First-principles data

FeMoB₃ (Cmcm, No. 63) / DFT-r2SCAN / shear elastic modulus: 188 GPa / E-modulus: 463 GPa
SnMgLu (I4/mmm, No. 139) / DFT-r2SCAN / shear elastic modulus: 42 GPa / E-modulus: 103 GPa
stishovite (silicon(IV) oxide) / DFT-PBE / shear elastic modulus: 199.8 GPa / E-modulus: 480 GPa; vs experiment: shear modulus 220 GPa (stishovite (rutile structure), 298 K, isotropic average), Young's modulus 531 GPa (ultrasonic sound velocities)
Pb₂Ge₅O₁₂ (R3̄, No. 148) / r2SCAN+rVV10 / shear elastic modulus: 26.3 GPa / E-modulus: 67.5 GPa
Mg₃Gd (Fm3̄m, No. 225) / DFT-r2SCAN / shear elastic modulus: 29 GPa / E-modulus: 70 GPa
Fe₃V₃B₂C (P6̄2m, No. 189) / DFT-PBE / shear elastic modulus: 181 GPa / E-modulus: 447 GPa
Be₂Pd (I4/mmm, No. 139), no spin / DFT-r2SCAN / shear elastic modulus: 73 GPa / E-modulus: 190 GPa
TaNaO₂ (P6₃/mmc, No. 194) / DFT-r2SCAN / shear elastic modulus: 119.5 GPa / E-modulus: 291 GPa
calcite-type chromium orthoborate / r2SCAN+U / shear elastic modulus: 125 GPa / E-modulus: 314 GPa
Ni₄EuB (P6/mmm, No. 191) / DFT-PBE / shear elastic modulus: 66 GPa / E-modulus: 171 GPa
Mn₂Cr₂Ge₂N (I4̄m2, No. 119) / r2SCAN+rVV10 / shear elastic modulus: 35 GPa / E-modulus: 93 GPa
CsSnIO6 (Imma) / DFT-r2SCAN / shear elastic modulus: 67 GPa / E-modulus: 165 GPa
CoB₂ (cobalt diboride) (Pnma, No. 62) / DFT-r2SCAN / shear elastic modulus: 167 GPa / E-modulus: 416 GPa
Mo₂CaB₆ (P6/mmm, No. 191) / DFT-PBE / shear elastic modulus: 150 GPa / E-modulus: 371 GPa
HgF (I4/mmm) / DFT-r2SCAN / shear elastic modulus: 16 GPa / E-modulus: 43.1 GPa
V₂Ti₄Mg₃N₉ (I4₁/a, No. 88) / DFT-r2SCAN / shear elastic modulus: 184 GPa / E-modulus: 436 GPa